Computed values

[PBE] FeSi-type RuSi (space group P213), Fe substituting for Ru, 12.5% Fe: calculated largest energy gap near the Fermi level = 0.213 eV, calculated ε(lowest unoccupied) − ε(highest occupied) = 0.213 eV; vs observed: undoped RuSi (P213): band gap = 0.26 eV (electrical transport)
[PBEsol] CdB2HfO6 (space group No. 148), substitutional Ag impurity at the Cd site (AgCd), 1-in-4 replacement: calculated largest energy gap near the Fermi level = 3.220 eV, calculated ε(lowest unoccupied) − ε(highest occupied) = 0.000 eV